| Formula | Space group | Theory | Result | observed |
|---|---|---|---|---|
| Ti3PtN | P4/mbm | r²SCAN+rVV10 | formation energy -1.37 eV/atom | - |
| Ca3LiSiCl3 | Pm-3m | r²SCAN+rVV10 | net magnetic moment 0.00 μB/atom | - |
| Rh6LiSiB3 | P-6m2 | r2SCAN | formation energy -0.42 eV/atom | - |
| BeZnCaN2 | Fmmm | r2SCAN | formation energy -0.73 eV/atom | - |
| PdMgK2F6 | C2/m | HSE06 | calculated band gap 4.17 eV | - |
| KTe | Cmcm | r²SCAN+rVV10, from the optical spectrum | plasma energy of the free electrons 2.51 eV | - |
| hafnium diselenide | R-3m | HSE06+D3 | net magnetic moment 0.00 μB/atom | - |
| YbZn2 | Imma | r2SCAN | net magnetic moment 0.00 μB/atom | - |
| Sn2LiSe3 | Immm | linear response in PBEsol | electron-phonon coupling λ 1.02 | - |
| WVNaO6 | R3 | r²SCAN+rVV10 | formation energy -2.39 eV/atom | - |
| KBBr4 | I41/a | r²SCAN+rVV10 | formation energy -1.01 eV/atom | - |
| AuGeAs2Te5 | P2/m | r²SCAN+rVV10 | formation energy 0.01 eV/atom | - |
| Co2TaB2 | P3_1 | r2SCAN | net magnetic moment 0.00 μB/atom | - |
| LaAsTe | P2_1/m | r²SCAN+D4 | density 6.55 g/cm³; energy above competing phases 38 meV/atom; states at Fermi level 0.16 per eV per atom | - |
| TiPN3 | Amm2 | r2SCAN | hydrostatic piezoelectric coefficient 1.0 pC/N; least principal strain coefficient in a field along the polar axis -2.8 pC/N; largest piezoelectric shear coefficient 33.2 pC/N; largest coupling of a shear thickness vibration 13.5 % | - |
| pyrochlore neodymium zirconate | - | r2SCAN | volume 14.0 Å³/atom | volume = 13.86 Å³/atom (diffraction) |